Simulation summary

Sr₇S₂Br₁₀ (space group No. 6) | DFT (r2SCAN) | calculated band gap 3.00 eV
Ba2CrPaO6 (space group Fm-3m) | DFT (r2SCAN) | calculated band gap 2.37 eV
CsRbTe₂ (space group No. 123) | DFT (r2SCAN) | calculated band gap 0.23 eV
BaPS3 (space group P21/c) | DFT (r2SCAN) | calculated band gap 3.55 eV [expt.: band gap = 4.3 eV (powder, 295 K, UV-vis diffuse reflectance)]
LiScTiO₄ (space group No. 74) | r²SCAN+U | calculated band gap 3.13 eV
LuAgOSe (space group No. 100) | hybrid DFT (HSE06) | calculated band gap 2.20 eV
BiSeI (bismuth selenoiodide) (space group No. 156) | an optimally tuned hybrid with spin-orbit coupling | calculated band gap 0.73 eV [expt.: BiSeI (SbSI type, Pnma): band gap = 1.32 eV]
CuMg2BSe4 (space group Pc) | r²SCAN+rVV10 | calculated band gap 2.11 eV
CaCdSe2 (space group R-3m) | r²SCANh | calculated band gap 2.78 eV
AlSiTe₃ (space group No. 162) | vdW-DF3-opt2 | calculated band gap 0.94 eV
GaVO4 (space group Imma) | DFT (r2SCAN) | calculated band gap 1.84 eV
AgScSn₂S₆ (space group No. 12) | DFT (r2SCAN) | calculated band gap 0.00 eV
NaBeF₃ (sodium trifluoroberyllate) (space group No. 198), start: r²SCAN | GW (G0W0 from r²SCAN) | calculated band gap 12.23 eV
TaCoC (space group Pnma) | DFT (r2SCAN) | calculated band gap 0.00 eV
Fe2O3 (space group Pmma) | r²SCAN+U | calculated band gap 1.47 eV [expt.: Fe2O3 (R-3c): band gap = 2.1 eV (300 K)]
NaSi2BO6 (space group P-4) | DFT (r2SCAN) | calculated band gap 5.95 eV
BaZnSiO₄ (barium zinc orthosilicate) (space group No. 173) | r²SCANh | calculated band gap 5.19 eV
In₂Po₂Te (space group No. 160) | hybrid DFT (HSE06) | calculated band gap 0.27 eV
CsAuAs₂ (space group No. 148) | hybrid DFT (HSE06) | calculated band gap 1.27 eV
POI3 (space group C2) | hybrid DFT (HSE06) | calculated band gap 2.02 eV
Mn₃FeO₇(OH) (space group No. 6) | DFT (r2SCAN) | calculated band gap 0.57 eV
Sn2P2S6 (space group Cc) | hybrid DFT (HSE06) | calculated band gap 2.88 eV
MgCdS₂ (space group No. 122) | r²SCAN+rVV10 | calculated band gap 2.69 eV
TiTa₂O₇ (space group No. 15) | DFT (PBE) | calculated band gap 2.33 eV